Calculated properties

crystal	symmetry	system	functional	remark	result	measured
Mn₂NiO₈	P3̄	ultrathin sheet, 2-layer stack	r2SCAN	-	magnetic moment per atom 0.18 μ_B/atom	-
NbTi₂Si₃C₆	P3m1	neutral Nb vacancy defect, 48-atom supercell	r2SCAN	-	electronic DOS in a window of about ±0.4 eV centered on the Fermi energy 0.130 states/eV per atom	-
Ga4Al3Sb7	R3	neutral Sb vacancy (next to 2 Al and 2 Ga), 28-atom cell, from the pure elements	PET-MAD-S 1.6 (machine-learned potential)	-	E_form 3.55 eV	-
Ti₈Nb	I4/mmm	(110) surface plane, film 6.1 angstroms in thickness	r2SCAN	-	surface energy γ 1.78 J/m²	-
ScHfAg	Pnma	(100) surface plane, film 9.5 angstroms in thickness	WC	doubtful: it includes the strain energy of another functional's geometry	surface energy γ 1.72 J/m²	-
MgYPd2	P4/mmm	-	PET-OMat-S (machine-learned potential)	-	K0 85 GPa	-
Ag6InGa8	R-3	neutral Ag-on-Ga antisite (9-fold site), 30-atom cell	PBEsol	doubtful	electronic DOS in a window of about ±0.4 eV centered on the Fermi energy 0.295 states/eV per atom	-
Mn8Co3NiAl4	P-43m	-	PBEsol+DMFT	-	theoretical band gap 0.00 eV	-
BaRh₂In	R3̄m	(112̄0) surface plane, film 11.5 angstroms in thickness	r2SCAN	-	electronic DOS in a window of about ±0.2 eV centered on the Fermi energy 0.585 states/eV per atom	-
CoNi	P6̄m2	-	OFR2	-	electronic DOS in a window of about ±0.2 eV centered on the Fermi energy 0.981 states/eV per atom; average electron speed at the Fermi level 3.314 10⁵ m/s; spin polarization near the Fermi level -69.71 %; largest atomic spin magnetic moment 1.715 μB	CoNi (alloy, Fm-3m): ordered moment = 1.8 μB (for Co, neutron diffuse scattering)
Sn2Ge3SSe4	Cm	neutral Ge vacancy (site 2 of 3), 30-atom cell	TM	-	theoretical highest occupied to lowest unoccupied eigenvalue gap 0.000 eV	-
MgY2Au	P4/mmm	(110) surface, 7.8 Å film	r2SCAN	-	workfunction 3.57 eV	-
TiMn₂Sb	Fm3̄m	(110) surface plane, film 4.2 angstroms in thickness	r2SCAN	doubtful	surface energy γ 1.12 J/m²	-
Ba2Pt2In	C2/c	(010) surface, 12.4 Å film	r2SCAN+SOC	-	electronic DOS in a window of about ±0.2 eV centered on the Fermi energy 0.508 states/eV per atom	-
TaWMo₃N₅	P3m1	neutral Ta on the W site, 40-atom supercell	HSE06	-	electronic DOS in a window of about ±0.4 eV centered on the Fermi energy 0.350 states/eV per atom	-
Co₂AlSi₂	P3̄m1	Mg-for-Co substitution, 1-in-12 replacement	HSE06	-	substitution energy 2.38 eV	-
Nb₂V₂W₃	Cm	-	PBEsol	-	volumetric mass density 12.95 g/cc; avg. NN distance rNN 2.689 Å; mean interatomic distance between vanadium and its 8 nearest neighbouring atoms 2.718 Å; mean interatomic distance between niobium and its 8 nearest neighbouring atoms 2.719 Å	-
Na3Bi	P-3c1	(0001) surface, 14.4 Å film	r2SCAN+D4	-	conduction band minimum below the vacuum level 2.41 eV	-
TaW₅Mo	Fmm2	(100) surface plane, film 7.9 angstroms in thickness	PBEsol	-	electronic DOS in a window of about ±0.2 eV centered on the Fermi energy 0.882 states/eV per atom	-
Sc2Te3	Immm	(010) surface, 17.3 Å film	HSE06	-	theoretical minimum direct band gap 1.018 eV	-
Sr4Mg3Ag	P4/mmm	-	r2SCAN	-	V/N 34.8 Å³/atom	-
YGeS	I4/mmm	(100) surface plane, film 7.5 angstroms in thickness	PET-OMat-S (machine-learned potential)	-	surface energy γ 0.92 J/m²	-
Li2Ag2TiS4	I-42m	Sb substituting for Ti, 1 in 4	RS-DDH	-	theoretical highest occupied to lowest unoccupied eigenvalue gap 1.283 eV; total spin moment per cell 1 μB; largest atomic spin magnetic moment 0.151 μB	-
ScAg₃Al₂	P6₃/mmc	neutral C interstitial, pure-element reservoirs, 36-atom supercell	r2SCAN	-	E_form 0.36 eV	-